Compound; Space group; Theory; Bulk modulus [GPa]; lab value
ordered In0.2Ga0.8P; Imm2; PET-OMat-S (machine-learned potential); 71; -
Ni2B; P-62m; PBEsol; 276; Ni2B (I4/mcm): bulk modulus = 236.8 GPa (powder, high-pressure X-ray diffraction)
CuNiIn3; P3m1; PBEsol; 97; -
WAs; P4/nmm; PBEsol; 204; -
YCuGa5; P4/mmm; PBEsol; 81; -
Cs4Ba3SrBi4; I-42m; PET-OMAD-S (machine-learned potential); 12; -
Ba2Ag; I4/mmm; HISS; 15; -
Zr3TiBi2P2; P3m1; SevenNet-l3i5 (machine-learned potential); 102; -
CuGeNO; Pmc21; PBEsol; 75; -
GdSH; P6_3/mmc; PBEsol; 96; -
TaRhPtZn; I-4m2; PET-OMat-S (machine-learned potential); 215; -
SnTiO3; P2_1/m; PET-MAD-S 1.6 (machine-learned potential); 35; SnTiO3 (R-3): bulk modulus = 23 GPa (synchrotron powder diffraction in a diamond anvil cell to 19 GPa)
Ta3Al5; Cmmm; PBEsol; 150; -
Cs2Bi2O5; P1; MACE-MPA-0+D3(BJ) (machine-learned potential); 24; -
Sr3FeCu2O6; C2/m; PBEsol; 119; -
AgInSn2; P4/mmm; PBEsol; 56; -
TiRuRhAl; P4mm; PBEsol; 221; -
BaZnSi; P-6m2; PET-OMat-S (machine-learned potential); 42; -
SrMgZn5; I-4m2; PBEsol; 57; -
Pd2InAl; P4/mmm; MACE-MPA-0 (machine-learned potential); 120; -
ordered Sn0.2Ge0.8; R3m; PET-OMat-S (machine-learned potential); 50; -
VRhGe; F-43m; PBEsol; 188; -
CsCaCO3F; P-6m2; SevenNet-l3i5 (machine-learned potential); 50; -
BaAu2SnSe4; I222; PBEsol; 30; -
HfZr2O; Cmmm; MACE-MPA-0 (machine-learned potential); 165; -
AlYZn4; P6/mmm; MACE-MPA-0 (machine-learned potential); 74; -
Cd2SnPbPAs3; P1; HSE06; 54; -
ordered Mo2Si0.25Ge0.75; P422; PET-MAD-S 1.6 (machine-learned potential); 199; -
WTiS3Te; P3m1; rVV10; 51; -
CoSnCl5F; P1; r2SCAN; 34; -
Nb4CN3; Amm2; SevenNet-l3i5 (machine-learned potential); 315; -
InAl2PN2; P3m1; PET-MAD-S 1.6 (machine-learned potential); 127; -